Relaxed structures from a DFT study of Mg on Ga's site in Ga2O3 (R-3c)

They can include metastable forms, forms that only their symmetry keeps from distorting, and reference structures, such as a clean host or a free molecule. Many lattices were held, and may come from another functional.

A supercell with the defect (31 Ga, 1 Mg and 48 O atoms, charge +1), relaxed in r2SCAN:
80
Lattice="-4.9964 -8.6539 0 -9.9927 0 0 -4.9964 -2.8846 -8.9768" pbc="T T T"
Ga -14.958 -8.626 -8.677
Ga -9.977 -8.627 -8.686
Ga -12.344 -4.268 -8.687
Ga -7.483 -4.287 -8.689
O -8.933 -10.023 -7.913
O -16.687 -8.684 -7.893
O -9.189 -7.052 -7.874
O -9.21 -4.451 -7.866
O -11.606 -2.665 -7.949
O -6.837 -2.699 -7.896
O -14.01 -10.043 -7.845
O -11.71 -8.754 -7.841
O -14.227 -6.962 -7.846
O -11.474 -5.761 -7.849
O -6.4 -5.669 -7.831
O -13.758 -4.105 -7.247
Ga -12.479 -7.196 -7.023
Ga -7.459 -7.157 -7.03
Ga -9.941 -2.873 -7.034
Mg -5.13 -2.703 -7.044
Ga -17.423 -10.025 -6.61
Ga -12.495 -10.087 -6.434
Ga -9.981 -5.785 -6.449
Ga -15 -5.752 -6.312
O -13.346 -3.251 -6.061
O -15.778 -10.238 -5.627
O -8.231 -8.568 -5.63
O -13.262 -8.543 -5.602
O -15.975 -7.22 -5.587
O -10.963 -7.224 -5.608
O -13.246 -5.976 -5.562
O -8.243 -5.924 -5.62
O -10.723 -4.221 -5.615
O -8.485 -2.883 -5.599
O -10.76 -10.228 -5.548
O -5.797 -4.187 -5.547
Ga -14.999 -8.683 -4.775
Ga -9.97 -8.666 -4.803
Ga -12.427 -4.44 -4.757
Ga -7.539 -4.355 -4.765
Ga -12.496 -7.267 -4.186
Ga -7.485 -7.235 -4.185
Ga -10 -2.893 -4.21
Ga -5.145 -2.915 -4.143
O -6.513 -8.676 -3.355
O -9.229 -7.368 -3.383
O -11.738 -5.669 -3.368
O -4.025 -4.31 -3.431
O -11.764 -3.018 -3.423
O -4.231 -1.381 -3.444
O -9.261 -1.328 -3.351
O -11.509 -8.669 -3.337
O -14.239 -7.362 -3.35
O -6.76 -5.648 -3.345
O -9.03 -4.332 -3.348
O -6.822 -3.016 -3.298
Ga -9.991 -5.795 -2.554
Ga -5.009 -5.773 -2.551
Ga -2.529 -1.447 -2.567
Ga -7.534 -1.419 -2.517
Ga -10.001 -8.645 -1.959
Ga -12.509 -4.32 -1.987
Ga -15.002 -8.641 -1.94
Ga -7.499 -4.31 -1.909
O -8.257 -8.787 -1.173
O -10.742 -7.061 -1.156
O -13.482 -5.742 -1.18
O -10.774 -4.478 -1.163
O -13.252 -8.796 -1.088
O -5.756 -7.069 -1.119
O -8.483 -5.745 -1.098
O -5.74 -4.439 -1.129
O -3.216 -2.747 -1.136
O -5.95 -1.456 -1.14
O -10.927 -1.43 -1.062
O -8.272 -2.709 -1.016
Ga -12.494 -7.168 -0.368
Ga -10.046 -2.969 -0.376
Ga -7.498 -7.21 -0.293
Ga -4.951 -2.885 -0.298

A supercell with the defect (63 Ga, 1 Mg and 96 O atoms, charge +1), relaxed in r2SCAN:
160
Lattice="9.9927 -5.7693 -4.4884 0 11.5386 -4.4884 9.9927 5.7693 4.4884" pbc="T T T"
O 11.221 4.55 -7.247
Mg 9.851 5.946 -7.041
Ga 12.557 7.264 -6.61
Ga 7.474 7.203 -6.434
Ga 9.972 2.897 -6.311
O 11.638 5.4 -6.056
O 9.235 -1.567 -5.611
O 9 1.434 -5.591
O 11.731 2.693 -5.55
O 9.196 4.465 -5.551
O 6.487 5.769 -5.603
O 4.224 7.091 -5.598
O 14.217 7.076 -5.637
O 11.751 8.733 -5.634
O 6.751 8.78 -5.606
O 9.022 10.086 -5.599
O 14.006 10.095 -5.609
O 9.223 7.078 -5.548
Ga 9.993 -0.012 -4.771
Ga 7.443 4.307 -4.779
Ga 5.025 8.641 -4.781
Ga 10.01 8.634 -4.788
Ga 14.99 8.648 -4.795
Ga 12.562 4.221 -4.73
Ga 10.003 -2.872 -4.2
Ga 7.494 1.428 -4.182
Ga 12.483 1.405 -4.176
Ga 4.981 5.772 -4.192
Ga 15 5.768 -4.207
Ga 7.521 10.087 -4.195
Ga 12.504 10.086 -4.196
Ga 17.472 10.121 -4.182
Ga 2.638 10.155 -4.213
Ga 9.858 5.731 -4.143
O 3.388 11.742 -3.461
O 11.047 -4.267 -3.422
O 8.266 -3.015 -3.355
O 5.754 -1.306 -3.37
O 10.756 -1.302 -3.365
O 8.478 -0.007 -3.357
O 13.479 0 -3.359
O 5.751 1.317 -3.383
O 15.746 1.319 -3.357
O 8.238 3.004 -3.353
O 5.961 4.319 -3.377
O 10.973 4.336 -3.408
O 15.979 4.334 -3.362
O 13.228 5.627 -3.43
O 3.239 5.661 -3.371
O 18.258 5.667 -3.364
O 5.754 7.338 -3.36
O 10.774 7.264 -3.443
O 15.763 7.343 -3.39
O 0.753 7.455 -3.354
O 13.473 8.636 -3.378
O 3.504 8.67 -3.357
O 10.764 9.936 -3.369
O 5.782 9.959 -3.37
O 15.731 9.963 -3.371
O 8.265 11.668 -3.374
O 13.232 11.669 -3.359
O 18.133 11.708 -3.398
O 10.744 1.307 -3.347
O 13.25 2.99 -3.334
O 8.183 5.631 -3.32
O 8.492 8.646 -3.341
O 18.561 8.732 -3.339
O 10.97 12.992 -3.336
Ga 4.981 2.886 -2.562
Ga 12.482 7.194 -2.564
Ga 7.497 -1.452 -2.54
Ga 12.491 -1.431 -2.538
Ga 9.984 2.882 -2.536
Ga 15.005 2.886 -2.522
Ga 2.503 7.237 -2.528
Ga 7.481 7.224 -2.511
Ga 17.497 7.232 -2.537
Ga 5.048 11.535 -2.545
Ga 9.999 11.515 -2.55
Ga 14.976 11.543 -2.543
Ga 5.014 0.008 -1.965
Ga 2.509 4.354 -1.97
Ga 14.973 8.654 -1.965
Ga 7.486 12.987 -1.975
Ga 9.988 -0.005 -1.94
Ga 14.985 0.007 -1.946
Ga 7.484 4.326 -1.932
Ga 12.485 4.318 -1.929
Ga 17.489 4.332 -1.942
Ga 5.013 8.645 -1.948
Ga 9.978 8.653 -1.944
Ga 12.486 13.005 -1.929
O 4.247 1.594 -1.166
O 1.52 2.916 -1.172
O 14 7.198 -1.15
O 4.039 -1.452 -1.143
O 1.749 -0.135 -1.096
O 6.743 -0.133 -1.128
O 11.728 -0.145 -1.109
O 16.729 -0.134 -1.148
O 9.24 1.573 -1.108
O 14.223 1.575 -1.108
O 6.519 2.881 -1.121
O 11.503 2.88 -1.117
O 16.503 2.889 -1.116
O 4.248 4.213 -1.148
O 9.242 4.199 -1.124
O 14.226 4.202 -1.122
O 1.73 5.898 -1.129
O 6.739 5.902 -1.099
O 11.73 5.891 -1.136
O 16.733 5.903 -1.126
O 4.015 7.215 -1.116
O 9.02 7.205 -1.118
O 6.746 8.522 -1.11
O 11.723 8.514 -1.149
O 16.722 8.514 -1.147
O 4.269 10.208 -1.119
O 9.24 10.229 -1.122
O 14.215 10.228 -1.133
O 6.519 11.542 -1.129
O 11.495 11.563 -1.109
O 9.207 12.812 -1.128
O 6.761 14.559 -1.109
O 11.713 14.598 -1.027
O 9.071 15.886 -1.039
Ga 2.498 1.49 -0.365
Ga 9.939 14.337 -0.372
Ga 7.501 1.434 -0.304
Ga 12.486 1.431 -0.281
Ga 17.479 1.443 -0.29
Ga 4.997 5.774 -0.295
Ga 9.995 5.769 -0.287
Ga 14.994 5.774 -0.305
Ga 7.504 10.099 -0.292
Ga 12.479 10.094 -0.313
Ga 5.024 2.898 0.266
Ga 9.993 2.888 0.298
Ga 14.972 2.892 0.309
Ga 7.496 7.212 0.315
Ga 12.492 7.215 0.275
Ga 10 11.55 0.309
O 6.007 1.457 1.114
O 15.93 1.467 1.136
O 3.293 2.815 1.076
O 8.268 2.775 1.148
O 13.222 2.765 1.146
O 5.754 4.462 1.116
O 10.751 4.458 1.137
O 8.487 5.767 1.139
O 13.471 5.779 1.116
O 10.76 7.08 1.121
O 8.257 8.794 1.122
O 13.241 8.795 1.088
O 10.972 10.114 1.105
Ga 7.478 4.34 1.947
Ga 12.49 4.353 1.942
Ga 9.999 8.662 1.943
Ga 9.997 5.781 2.547
O 9.24 7.35 3.365

A supercell with the defect (31 Ga, 1 Mg and 48 O atoms, charge +1), relaxed in HSE06:
80
Lattice="-4.9859 -8.6358 0 -9.9717 0 0 -4.9859 -2.8786 -8.9693" pbc="T T T"
Ga -14.926 -8.608 -8.663
Ga -9.957 -8.606 -8.673
Ga -12.314 -4.257 -8.673
Ga -7.466 -4.278 -8.677
O -8.91 -9.994 -7.908
O -16.648 -8.659 -7.884
O -9.168 -7.037 -7.866
O -9.188 -4.439 -7.859
O -11.579 -2.659 -7.941
O -6.828 -2.693 -7.89
O -13.984 -10.02 -7.837
O -11.683 -8.732 -7.831
O -14.196 -6.949 -7.837
O -11.452 -5.747 -7.838
O -6.386 -5.656 -7.822
O -13.72 -4.082 -7.224
Ga -12.454 -7.18 -7.02
Ga -7.443 -7.139 -7.025
Ga -9.919 -2.867 -7.03
Mg -5.121 -2.691 -7.042
Ga -17.383 -9.997 -6.607
Ga -12.471 -10.065 -6.422
Ga -9.961 -5.775 -6.438
Ga -14.97 -5.741 -6.296
O -13.312 -3.255 -6.067
O -15.748 -10.215 -5.621
O -8.215 -8.555 -5.624
O -13.237 -8.529 -5.594
O -15.941 -7.206 -5.579
O -10.938 -7.211 -5.602
O -13.221 -5.964 -5.555
O -8.227 -5.911 -5.616
O -10.701 -4.217 -5.607
O -8.467 -2.878 -5.593
O -10.741 -10.206 -5.54
O -5.786 -4.182 -5.533
Ga -14.969 -8.668 -4.773
Ga -9.949 -8.651 -4.803
Ga -12.399 -4.436 -4.754
Ga -7.526 -4.349 -4.763
Ga -12.472 -7.255 -4.178
Ga -7.47 -7.222 -4.175
Ga -9.981 -2.889 -4.201
Ga -5.14 -2.912 -4.129
O -6.503 -8.66 -3.35
O -9.21 -7.351 -3.38
O -11.713 -5.66 -3.365
O -4.02 -4.302 -3.426
O -11.739 -3.012 -3.418
O -4.225 -1.383 -3.441
O -11.49 -8.652 -3.331
O -14.209 -7.347 -3.344
O -6.744 -5.641 -3.34
O -9.013 -4.325 -3.345
O -6.809 -3.009 -3.288
O -9.242 -1.329 -3.347
Ga -9.971 -5.784 -2.555
Ga -4.998 -5.763 -2.551
Ga -2.529 -1.445 -2.569
Ga -7.522 -1.416 -2.515
Ga -9.983 -8.626 -1.952
Ga -12.483 -4.311 -1.98
Ga -14.974 -8.624 -1.932
Ga -7.483 -4.301 -1.9
O -8.244 -8.768 -1.173
O -10.722 -7.047 -1.155
O -13.451 -5.729 -1.18
O -10.753 -4.466 -1.162
O -13.227 -8.777 -1.084
O -5.745 -7.057 -1.116
O -8.462 -5.733 -1.094
O -5.729 -4.427 -1.124
O -3.21 -2.743 -1.135
O -5.935 -1.453 -1.134
O -10.901 -1.428 -1.056
O -8.256 -2.705 -1.01
Ga -12.47 -7.154 -0.375
Ga -10.026 -2.964 -0.379
Ga -7.482 -7.196 -0.295
Ga -4.94 -2.877 -0.299

A supercell with the defect (31 Ga, 1 Mg and 48 O atoms, charge +1), relaxed in PBEsol:
80
Lattice="-5.0039 -8.667 0 -10.0078 0 0 -5.0039 -2.889 -8.9679" pbc="T T T"
Ga -14.982 -8.637 -8.657
Ga -9.991 -8.639 -8.667
Ga -12.362 -4.274 -8.669
Ga -7.498 -4.295 -8.671
O -8.943 -10.04 -7.908
O -16.715 -8.697 -7.886
O -9.204 -7.06 -7.864
O -9.227 -4.459 -7.855
O -11.623 -2.666 -7.943
O -6.857 -2.701 -7.89
O -14.032 -10.055 -7.835
O -11.727 -8.769 -7.829
O -14.25 -6.968 -7.833
O -11.489 -5.771 -7.84
O -6.408 -5.677 -7.822
O -13.772 -4.11 -7.226
Ga -12.498 -7.207 -7.022
Ga -7.47 -7.166 -7.028
Ga -9.956 -2.877 -7.032
Mg -5.141 -2.709 -7.045
Ga -17.45 -10.039 -6.6
Ga -12.517 -10.102 -6.416
Ga -9.997 -5.795 -6.433
Ga -15.021 -5.761 -6.294
O -13.364 -3.262 -6.054
O -15.802 -10.257 -5.62
O -13.282 -8.555 -5.594
O -8.243 -8.581 -5.624
O -16.001 -7.231 -5.579
O -10.982 -7.235 -5.599
O -13.264 -5.989 -5.552
O -8.254 -5.937 -5.613
O -10.738 -4.227 -5.606
O -8.5 -2.888 -5.591
O -10.778 -10.246 -5.54
O -5.807 -4.191 -5.543
Ga -15.023 -8.698 -4.777
Ga -9.986 -8.682 -4.806
Ga -12.443 -4.449 -4.753
Ga -7.55 -4.364 -4.766
Ga -12.516 -7.279 -4.171
Ga -7.497 -7.247 -4.171
Ga -10.015 -2.899 -4.196
Ga -5.153 -2.922 -4.13
O -6.521 -8.69 -3.351
O -9.245 -7.381 -3.379
O -11.758 -5.677 -3.359
O -4.03 -4.317 -3.425
O -11.781 -3.024 -3.414
O -4.24 -1.384 -3.441
O -11.525 -8.683 -3.332
O -14.262 -7.375 -3.344
O -6.773 -5.656 -3.339
O -9.041 -4.339 -3.342
O -6.833 -3.024 -3.293
O -9.277 -1.329 -3.347
Ga -10.005 -5.804 -2.557
Ga -5.017 -5.783 -2.555
Ga -2.535 -1.449 -2.571
Ga -7.547 -1.421 -2.521
Ga -12.528 -4.326 -1.973
Ga -15.026 -8.654 -1.928
Ga -10.018 -8.658 -1.948
Ga -7.51 -4.317 -1.897
O -8.271 -8.803 -1.172
O -10.757 -7.069 -1.153
O -13.505 -5.75 -1.178
O -10.788 -4.486 -1.159
O -13.272 -8.812 -1.085
O -5.765 -7.079 -1.116
O -8.498 -5.754 -1.093
O -5.748 -4.448 -1.126
O -3.221 -2.749 -1.132
O -5.962 -1.46 -1.138
O -10.947 -1.432 -1.057
O -8.284 -2.712 -1.013
Ga -12.514 -7.179 -0.378
Ga -10.061 -2.971 -0.382
Ga -7.511 -7.221 -0.298
Ga -4.961 -2.889 -0.304
